Task: estimate the rev-vdW-DF2 result for W3MoTe8 in Pmm2 (+3% biaxial strain in the (010) plane, other dimensions held).
Answer: computed VBM–CBM gap 0.56 eV

Q: What does DFT (PBEsol) give for Ba2ScTaO6 in P4/mmm (biaxially strained by -3.6% in the (001) plane, cell otherwise fixed) (remark: doubtful)?
A: The average high-frequency dielectric constant is 5.152 and the orientationally averaged refractive index in the long-wavelength limit is 2.270.

Q: What does DFT (PBEsol) give for CaCl2-type CaBr2 in Pnnm (-1% uniaxial strain along [010])?
A: The low-frequency dielectric constant is 7.6.

Q: What does PBE+U give for Ag2CrTa6O18 in C2/m?
A: The maximum spin magnetic moment on a single atom is 2.050 μB.

Task: estimate the PET-OMat-S (machine-learned potential) result for TiSi in F-43m.
Answer: ΔE (vs. Pnma phase) 1374 meV atom⁻¹

Q: What does HSE06@PBE give for ordered MoS1.5Se0.5 in Pmn21 (-3% (010) biaxial strain)?
A: The computed VBM–CBM gap is 1.33 eV.
In experiments on MoS1.5Se0.5 (alloy, P63/mmc), the optical gap is 1.79 eV (1 layer, photoluminescence).

Q: What does DFT (PBEsol) give for FeCo3 in Pm-3m?
A: The volume per atom is 10.6 Å³ per atom.

Task: estimate the r2SCAN meta-GGA result for Sr2TiZrO6 in P4/mmm.
Answer: computed Eg^dir 2.556 eV

Task: estimate the DFT (PBEsol) result for SbBP2 in P-4m2.
Answer: electronic density of states near the Fermi level (within about 0.2 eV) 0.323 states/eV per atom and Fermi velocity averaged over the Fermi surface 7.835 10⁵ m/s

Q: What does DFT (PBEsol) give for ordered Hf0.5Zr0.5O2 in Pc (-1% (001) biaxial strain)?
A: The unit-cell edge length a is 4.982 Å, the lattice constant b is 5.185 Å, the cell length c is 5.088 Å, the D_calc is 8.433 g/cm3, the ⟨dNN⟩ is 2.056 Å and the minimum first-shell coordination distance d_min of O is 2.020 Å.

Q: What does r2SCAN meta-GGA give for ordered Cd0.5Zn0.5Te in P-4m2 (-1.2% (110) biaxial strain)?
A: The computed Eg^dir is 1.345 eV.

Q: What does SevenNet-l3i5 (machine-learned potential) give for In2AlGaMg2O8 in Pm (+3% uniaxial deformation along [001])?
A: The volume per atom is 11.9 Å³ per atom.

Q: What does TPSS give for SrAl2NbO6 in R32?
A: The electronic density of states near the Fermi level (within about 0.2 eV) is 0.470 states/eV per atom.

Task: estimate the DFT (PBE) result for L21 MnRu2Ge (remark: not the ground state).
Answer: electronic density of states near the Fermi level (within about 0.2 eV) 0.604 states/eV per atom, Fermi velocity averaged over the Fermi surface 3.103 10⁵ m/s, spin polarization ratio near the Fermi energy 92.91 % and maximum spin magnetic moment on a single atom 3.244 μB
As measured, it has an ordered moment of 3.8 μB (for Mn, neutron diffraction).

Q: What does r2SCAN meta-GGA give for ordered Sn1.5Ge1.5N4 in C2 (-0.5% uniaxial deformation along [100])?
A: The electron effective mass m* is 0.15 m0.

Task: estimate the DFT (PBE) result for Ag2CoAl in Fm-3m.
Answer: electronic density of states near the Fermi level (within about 0.2 eV) 1.128 states/eV per atom, Fermi velocity averaged over the Fermi surface 2.748 10⁵ m/s, spin polarization ratio near the Fermi energy -67.95 % and maximum spin magnetic moment on a single atom 1.379 μB

Task: estimate the PBE0@PBE result for MgZn5O6 in P-4m2 (-1.5% uniaxial deformation along [100]).
Answer: computed VBM–CBM gap 3.36 eV

Task: estimate the DFT (PBEsol) result for KLuF4 in R-3m.
Answer: elastic stiffness c44 32.27 GPa, isotropic Poisson ratio (VRH) 0.274, polycrystalline longitudinal sound velocity 4.381 km s⁻¹, S-wave velocity of the polycrystalline material 2.446 km s⁻¹ and ΘD (elastic) 329.7 K

Task: estimate the DFT (PBEsol) result for D8₈ Mn5Si3.
Answer: magnetic moment per atom 1.40 μ_B/atom

Q: What does non-SCC DFTB (tight binding) give for SiO2 in P6222 (+1% (0001) biaxial strain)?
A: The E_strain is 1.123 meV atom⁻¹ and the average in-plane normal stress (+ tensile, − compressive) is 1.382 GPa.

Task: estimate the PET-MAD-S 1.6 (machine-learned potential) result for Sn2Ge3S2Te3 in Cm.
Answer: volume per atom 27.3 Å³ per atom

Task: estimate the DFT (PBE) result for hexagonal CrTe (remark: not the ground state).
Answer: electronic density of states near the Fermi level (within about 0.2 eV) 1.251 states/eV per atom, Fermi velocity averaged over the Fermi surface 2.846 10⁵ m/s and maximum spin magnetic moment on a single atom 3.089 μB
As measured, CrTe (P63/mmc) has an ordered moment of 2.45 μB (NiAs type, for Cr).

Q: What does PET-OMAD-S (machine-learned potential) give for Ba2ZrTiO6 in P4/mmm?
A: The volume per atom is 13.6 Å³ per atom.

Q: What does EAM (force field) give for Ag2CuAl in P4/mmm (at 8 GPa)?
A: The lowest Γ-point phonon frequency excluding acoustic modes (imaginary reported as negative) is 120.1 1/cm.

Task: estimate the r2SCAN meta-GGA result for VGeSi in Fdd2 (-0.75% uniaxial deformation along [100]).
Answer: volume per atom 13.4 Å³ per atom

Task: estimate the DFT (PBEsol) result for WO2 in Pa-3.
Answer: volume per atom 10.2 Å³ per atom
In experiments on WO2 (P21/c), the volume is 11.09 Å³/atom (diffraction).

Task: estimate the DFT (PBEsol) result for a sheet of WNbS2Te2 (remark: without LO-TO splitting).
Answer: top zone-centre optical mode 348 1/cm

Task: estimate the DFT-LDA result for a sheet of SnGeSe2.
Answer: electron effective mass m* 0.12 m0

Q: What does PBE0@PBE give for RbNaLi2O2 in Pmn21 (+2.4% uniaxial deformation along [001])?
A: The computed VBM–CBM gap is 3.77 eV.

Q: What does DFT (PBEsol) give for Cu5ZnP2BiAs in Amm2?
A: The volume per atom is 15.7 Å³ per atom.

Task: estimate the r2SCAN+rVV10 result for cubic SrTiO3 (+4.5% (001) biaxial strain).
Answer: lowest Γ-point phonon frequency excluding acoustic modes (imaginary reported as negative) -265.1 1/cm

Q: What does RPBE give for a 2D slab of GeSc2Se2Te2 (remark: doubtful: it includes the strain energy of another functional's geometry)?
A: The formation energy per atom is -1.05 eV/atom.